Calculated properties

[DFT-r2SCAN] cadmium metagermanate ilmenite in R-3, No. 148: length of lattice vector a = 5.125 Å, c-axis length = 15.06 Å [lab value: a = 5.099, c = 14.932 Å (structure refinement)]
[WC] rock salt aluminum arsenide(001) surface, 15.9 Å thick film (remark: doubtful: it includes the strain energy of another functional's geometry): specific surface energy = 0.54 J m⁻²
[DFT (LDA)] rhombohedral ordered In0.5Ga0.5P(11-20) surface in R-3m, No. 166, 5.6 Å thick film (remark: doubtful: it includes the strain energy of another functional's geometry): specific surface energy = 0.95 J m⁻²
[WC] orthorhombic PtNiGe2 in Pmn2_1, No. 31: theoretical energy band gap = 0.00 eV
[DFT-PBEsol] nickel, thin (110)-oriented layer, ca. 9 Å thick, outermost nickel exchanged for cobalt: total magnetic moment per atom = 1.02 Bohr magnetons per atom
[DFT-PBEsol] TiO2 in P63/mmc: atomic volume = 24.2 Å^3/atom [lab value: TiO2 (P42/mnm): volume = 10.40 Å³/atom (diffraction)]
[optB86b-vdW] C40 chromium disilicide(0001) surface in P6_222, No. 180, 4.2 Å thick film: total magnetic moment per atom = 0.54 Bohr magnetons per atom
[SevenNet-0 (machine-learned potential)] orthorhombic Na3PN2O6 in Imm2, No. 44: E_f = -1.18 eV atom⁻¹
[DFT-PBEsol] ferroelectric lithium tantalate(11-20) surface in R3c, No. 161, 10.4 Å thick film: electron affinity = 3.33 eV
[DFT-r2SCAN] MnBi2Se4 in P-1, Sn substituting for Bi (7-fold site), 1 in 8 (remark: not the ground state): length of lattice vector a = 4.070 Å, b = 6.920 Å, c-axis length = 14.15 Å, average nearest-neighbor distance at the 7-coordinate dopant site = 3.141 Å, relative change in mean atomic volume = -1.063 %
[PBEsol+D3] tetragonal K3BaSe2Cl in P4/mmm, No. 123, Te on the Cl site (Te_Cl), 1 of 4 replaced (remark: doubtful: it includes the strain energy of another functional's geometry): substitutional energy = 3.28 eV
[DFT-PBEsol] monoclinic Hf2TiNiSi4 in Pm, No. 6: atomic volume = 15.3 Å^3/atom
[DFT (LDA)] triclinic Sn3Se2S4 in P-1, No. 2, 2D form, 1-layer-thick film: electron affinity = 5.46 eV
[DFT (LDA)] triclinic Ni3Al4 in P-1, No. 2, neutral vacancy on the Ni sublattice (V_Ni) (8-fold site), 35-atom cell, Al-rich growth conditions (remark: doubtful: it includes the strain energy of another functional's geometry): formation energy E_f = 0.77 eV
[PET-OMat-S (machine-learned potential)] tetragonal LiGe(001) surface in I4_1/amd, No. 141, 11.4 Å thick film: specific surface energy = 0.40 J m⁻²
[PBEsol+D3(BJ)] monoclinic ordered BiSbSe1.5TeS0.5 in Cm, No. 8 (remark: doubtful: it includes the strain energy of another functional's geometry): E_f = -0.24 eV atom⁻¹
[DFT (LDA)] Ti2CN in P4/mmm, (110) surface, 8.5 Å film: mean density of states in a window of roughly ±0.2 eV centred on EF = 0.266 states/eV per atom
[DFT-PBEsol] LaAgSb2 in P4/nmm, (100) surface, 8.8 Å film: average nearest-neighbor distance ⟨dNN⟩ = 2.888 Å, extent of the slab's atomic coordinates along the surface normal = 7.201 Å, shortest interatomic distance = 2.671 Å
[DFT (LDA)] CaHfPt2 in Amm2: atomic volume = 19.0 Å^3/atom
[DFT-PBEsol] InC in Fm-3m, neutral C vacancy, 32-atom cell, In-rich: formation energy E_f = -0.58 eV
[r²SCAN+rVV10] rhombohedral ordered AlAs0.5Sb0.5(11-20) surface in R3m, No. 160, 6.3 Å thick film (remark: doubtful: it includes the strain energy of another functional's geometry): specific surface energy = 0.83 J m⁻²
[PW91] tetragonal SnSi5 in I-4m2, No. 119, neutral vacancy on the Sn sublattice (V_Sn), 30-atom host supercell: theoretical ε(lowest unoccupied) − ε(highest occupied) = 0.000 eV
[AM05] CuAuSn, (001) film, about 13 Å thick, with Si for the outermost Sn (remark: doubtful): mean density of states in a window of roughly ±0.2 eV centred on EF = 0.325 states/eV per atom
[DFT-PBE] Hg3SSeTe in P3m1, (11-20) surface, 8.9 Å film: average nearest-neighbor distance ⟨dNN⟩ = 2.609 Å, extent of the slab's atomic coordinates along the surface normal = 7.785 Å, shortest interatomic distance = 2.500 Å
[DFT-PBE] tetragonal hafnium oxide in P4_2/nmc, No. 137, F on the O site (F_O), 25% F doping (remark: doubtful): total magnetization of the cell = 0.914 μB, maximum spin magnetic moment on a single atom = 0.570 μB
[PET-OMat-S (machine-learned potential)] molybdenum disulfide, neutral S on the Mo site (S_Mo) in a sheet, biaxially strained in plane by -2.4%, supercell of 36 atoms, sulfur-rich: formation energy E_f = 3.72 eV
[DFT (LDA)] NaLiTaNbO6 in R3: ρ = 5.788 g/cm³, average nearest-neighbor distance ⟨dNN⟩ = 1.962 Å, length of lattice vector a = 5.238 Å, c-axis length = 14.48 Å, mean nearest-neighbour (NN) distance of niobium for a coordination number of 6 = 1.989 Å, mean nearest-neighbour (NN) distance of tantalum for a coordination number of 6 = 1.993 Å
[DFT-PBEsol] monoclinic gallium niobate(001) surface in C2/m, No. 12, 12.6 Å thick film: electron affinity = 3.56 eV
[PBE+D3(BJ)] InS in C2/m, under +1% of biaxial strain in the (001) plane: theoretical largest gap near EF = 0.587 eV, theoretical ε(lowest unoccupied) − ε(highest occupied) = 0.587 eV [lab value: unstrained InS (orthorhombic, Pnnm): band gap = 1.9 eV]
[PBE+D3(BJ)] tolbachite (CuCl2) in C2/m, sheet, 3 layers: IP = 6.60 eV
[DFT-r2SCAN] hexagonal Zr5CuPb3 in P6_3/mcm, No. 193, Ni on the Cu site (Ni_Cu), 1 of 4 replaced: substitutional energy = -0.23 eV
[LDA+U] NiP2O6 in C2/c: maximum spin magnetic moment on a single atom = 1.739 μB